HSE06 gives a (010) film of BaIr2Sn2 (about 12 Å thick (on the ordered crystal's own axes), with Pb for the outermost Sn) a theoretical bandgap energy of 0.00 eV.
HISS predicts that K2Pd3Se4 [Fmmm] has a theoretical bandgap energy of 1.72 eV.
PBEsol+DMFT predicts that the (010) surface plane of FeF2 [No. 60] (11.5 Å thick film) (remark: not the ground state) has a theoretical bandgap energy of 4.76 eV.
HISS gives UPt3 [No. 194] a theoretical bandgap energy of 0.00 eV. Experimentally, it has a band gap of 0 eV (a metal, no gap).
DD-RSH-CAM gives HfZrPt2GaBi [I-4] a theoretical bandgap energy of 1.02 eV.
PBEsol gives the (100) surface plane of LuCuAs2 [No. 129] (9.5 Å thick film) a theoretical bandgap energy of 0.00 eV.
HSE06 gives Sc3HfSn2C2 [P3m1] a theoretical bandgap energy of 0.00 eV.
r2SCAN gives Sr2SnO4 [No. 70] a theoretical bandgap energy of 3.04 eV. As measured, Sr2SnO4 (Cmce) has an optical gap of 4.6 eV (roughly, at an unstated temperature, by optical absorption).
HSE06 gives the (110) surface plane of La3ScZn4 [No. 123] (9.8 Å thick film) a theoretical bandgap energy of 0.00 eV.
HSE06 predicts that a (001) film of LaCuIn2 (about 11 Å thick (on the ordered crystal's own axes), with Al for the outermost In) has a theoretical bandgap energy of 0.00 eV.
HSE06 predicts that InAlPSb [No. 9] has a theoretical bandgap energy of 1.70 eV.
HISS gives the (100) surface plane of Sr2CdSb2 [No. 36] (7.1 Å thick film) a theoretical bandgap energy of 1.00 eV.